{"compound": "Na3MnCPO7", "space_group": "P21/m", "system": "+1.6% uniaxial strain along [010], other dimensions held", "method": "GGA-PBEsol", "net magnetic moment [μB per atom]": 0.4}
{"compound": "RbNa2MnO3", "space_group": "Pnma", "method": "PBE+U", "net magnetic moment [μB per atom]": 0.6}
{"compound": "Co3SeSn2Te", "space_group": "R3m", "system": "-4.5% biaxial strain in the (10-10) plane", "method": "GGA-PBEsol", "net magnetic moment [μB per atom]": 0.1}
{"compound": "La2FeGaO6", "space_group": "R-3", "method": "r2SCANh", "remark": "not the ground state", "net magnetic moment [μB per atom]": 0.5}
{"compound": "MnFe3", "space_group": "C2/m", "system": "under uniaxial strain of +3% in the [001] direction", "method": "RPBE", "net magnetic moment [μB per atom]": 0.0}
{"compound": "Cr2F5 (chromium(II,III) fluoride)", "space_group": "C2/c", "system": "ferromagnetic", "method": "r²SCAN", "net magnetic moment [μB per atom]": 1.0}
{"compound": "Y3BiMn4O14", "space_group": "R-3m", "method": "PBE+U", "net magnetic moment [μB per atom]": 0.5}
{"compound": "KCr2O4", "space_group": "Pnma", "method": "r²SCAN", "net magnetic moment [μB per atom]": 0.7}
{"compound": "VO", "space_group": "R-3m", "system": "+1% uniaxial strain along [0001]", "method": "mBJ", "net magnetic moment [μB per atom]": 0.0}
{"compound": "cubic Mn3Ga", "space_group": "Fm-3m", "system": "+1.5% uniaxial strain along [110]", "method": "r²SCAN", "net magnetic moment [μB per atom]": 0.0, "experiment": "Mn3Ga (cubic D0_3, Fm-3m): saturation moment per atom = 0.133 μB (film, 300 K, on V-buffered MgO, possible atomic disorder)"}
{"compound": "LaMnCrGe2", "space_group": "I-4m2", "method": "DFT-LDA", "remark": "not the ground state", "net magnetic moment [μB per atom]": 0.6}
{"compound": "In2MnO5", "space_group": "Cmc21", "method": "PBE+U", "net magnetic moment [μB per atom]": 0.4}
{"compound": "NbCrSe2", "space_group": "P-6m2", "system": "+2% biaxial strain in the (10-10) plane, other dimensions held", "method": "GGA-PBEsol", "remark": "not the ground state; doubtful", "net magnetic moment [μB per atom]": 1.1}
{"compound": "MnFePt6", "space_group": "I4/mmm", "method": "GGA-PBE", "net magnetic moment [μB per atom]": 0.0}
{"compound": "CoNiAl2", "space_group": "Pm", "system": "-1.6% (001) biaxial strain", "method": "GGA-PBEsol", "net magnetic moment [μB per atom]": 0.1}
{"compound": "FeCoPtNi", "space_group": "Pmmm", "system": "[010]–[100] shear strain: +3%", "method": "WC", "net magnetic moment [μB per atom]": 1.4, "experiment": "unstrained FeCoPtNi (alloy, Fm-3m): saturation moment per atom = 1.452 μB (50 K, isothermal magnetization)"}
{"compound": "Zr2Cr3Fe", "space_group": "Amm2", "method": "GGA-PBE", "net magnetic moment [μB per atom]": 0.1}
{"compound": "IrCo3", "space_group": "Pmm2", "method": "GGA-PBE", "net magnetic moment [μB per atom]": 1.2}
{"compound": "LiVSe2", "space_group": "R-3m", "method": "r²SCAN", "net magnetic moment [μB per atom]": 0.5}
{"compound": "WReS3Se", "space_group": "P3m1", "method": "r2SCAN+rVV10", "net magnetic moment [μB per atom]": 0.1}
{"compound": "Fe3Co4Pt5", "space_group": "Pmmm", "method": "GGA-PBE", "net magnetic moment [μB per atom]": 1.5}
{"compound": "CsCl-type iron monoaluminide", "method": "GGA-PBE", "net magnetic moment [μB per atom]": 0.4}
{"compound": "KGd2CuS4", "space_group": "Cmcm", "method": "PBE+U", "net magnetic moment [μB per atom]": 0.0}
{"compound": "FePtNi4", "space_group": "P3m1", "system": "-1% (0001) biaxial strain", "method": "GGA-PBEsol", "net magnetic moment [μB per atom]": 0.9}
{"compound": "NiWO4", "space_group": "P2/c", "system": "+1.5% uniaxial strain along [001]", "method": "r²SCAN", "net magnetic moment [μB per atom]": 0.3}
{"compound": "BaCaRu2O6", "space_group": "P4/mmm", "system": "at 10 GPa", "method": "LAK", "net magnetic moment [μB per atom]": 0.4}
{"compound": "Ni3GaN", "space_group": "Pm-3m", "system": "cell parameters taken from Mn3GaN", "method": "DFT-LDA", "net magnetic moment [μB per atom]": 0.0}
{"compound": "MnCoNiAl", "space_group": "P4mm", "system": "[110]–[001] shear strain: +2.25%", "method": "RPBE", "net magnetic moment [μB per atom]": 1.1, "experiment": "unstrained MnCoNiAl (alloy, Pm-3m): saturation moment per atom = 1.225 μB (magnetometry)"}
{"compound": "FeGeSi", "space_group": "Cmmm", "system": "-3% (001) biaxial strain", "method": "optB86b-vdW", "net magnetic moment [μB per atom]": 0.3}
{"compound": "Fe14CoNi", "space_group": "Cmmm", "system": "-0.5% (001) biaxial strain", "method": "GGA-PBE", "net magnetic moment [μB per atom]": 2.3}
{"compound": "NaVO2", "space_group": "C2/m", "method": "GGA-PBEsol", "net magnetic moment [μB per atom]": 0.0}
{"compound": "NiCo2Si", "space_group": "Fm-3m", "method": "GGA-PBE", "net magnetic moment [μB per atom]": 0.5}